First-principles data

PBE run on δ-HfN, P = 1.5 GPa finished: electronic density of states near the Fermi level (within about 0.2 eV) = 0.310 states/eV per atom, mean Fermi velocity ⟨v_F⟩ = 10.69 10⁵ m/s, polarization-averaged intraband plasma energy = 9.188 eV, direction-averaged ρλ = 6.588 10⁻¹⁶ Ω m² [experimental value: HfN (Fm-3m): plasma energy = 7.3 eV (film, 295 K, Drude-Lorentz fit to published optical spectra)]
PBEsol run on Mo2ZrCN2 (P3m1) finished: electronic density of states near the Fermi level (within about 0.2 eV) = 0.489 states/eV per atom, Voigt–Reuss–Hill shear modulus = 115.1 GPa, VRH-averaged elastic modulus E = 307.1 GPa, elastic stiffness coefficient c11 = 493.2 GPa, elastic stiffness coefficient c12 = 195.8 GPa, elastic stiffness coefficient c13 = 241.7 GPa